Fe3Ni2 [Fmmm], (010) surface plane, 7.6 Å film by PBE → work function 4.67 eV
ordered Ga0.5Al0.5N [P3m1], C replacing N (site 3 of 6), 1 in 24 by PBEsol (remark: doubtful: the moment doesn't fit the electron count, so bands are partly filled on this k-mesh) → net spin moment of the cell 0.750 μB, largest spin moment on one atom 0.253 μB
anatase-type ZrO2 [I41/amd], (001) surface, 10.8 Å film by PBE → electron affinity 2.78 eV; vs measured: ZrO2 (phase not stated): electron affinity 2.5 eV
ceria (CeO2) [I41/amd] by PBEsol (remark: doubtful: it includes the strain energy of another functional's geometry) → formation energy -3.35 eV/atom; vs measured: CeO2 (Fm-3m): formation enthalpy -1088.7 kJ/mol (298 K)
ordered Sn0.5Ge0.5 [R-3m], (0001) surface plane, 7.1 Å film, hydrogen-capped by PBEsol → distance between the film's outermost nuclei other than H 4.126 Å, shortest distance between two atoms other than H 2.447 Å
θ-alumina, (100) surface plane, 11.6 Å film by PBE → surface energy 0.61 J/m2; vs measured: Al2O3 (phase not stated): mean surface energy 0.905 J/m² (face)
chromium tetraboride (CrB4) [Immm] by SevenNet-l3i5 (machine-learned potential) → volume 7.4 Å³/atom; vs measured: volume 7.48 Å³/atom (293 K, diffraction)
Al2GaSb3 [P3m1], (11-20) surface plane, 8.8 Å film by LAK → electron affinity 3.85 eV